[r2SCAN+rVV10] BiTaSe2 (space group No. 187): V/N = 24 Å³/atom
[DFT (r2SCAN)] CuGaSi2As4 (space group I-42m): V/N = 21 Å³/atom
[r2SCAN+rVV10] K3Pd2AuH7 (space group No. 47): V/N = 13 Å³/atom
[r2SCAN+D4] Bi2ZnO3Cl2 (space group No. 62): V/N = 19 Å³/atom
[hybrid DFT (HSE06)] SrSn2P2 (space group No. 166): V/N = 26 Å³/atom
[r2SCAN+rVV10] lithium trisilicate (space group No. 57): V/N = 12 Å³/atom [experiment: volume = 11.95 Å³/atom (298 K, diffraction)]
[hybrid DFT (HSE06)] wollastonite (CaSiO3) (space group P-1): V/N = 13 Å³/atom [experiment: volume = 13.23 Å³/atom (diffraction)]
[r2SCAN+rVV10] Na2ScH4 (space group No. 166): V/N = 15 Å³/atom
[DFT (r2SCAN)] BaTaNbO6 (space group P3): V/N = 16 Å³/atom
[DFT (r2SCAN)] La4MgO6Te (space group No. 123): V/N = 18 Å³/atom
[DFT (r2SCAN)] NaCaAlH6 (space group No. 216): V/N = 10 Å³/atom
[DFT (r2SCAN)] Sb2SiO5 (space group No. 15): V/N = 17 Å³/atom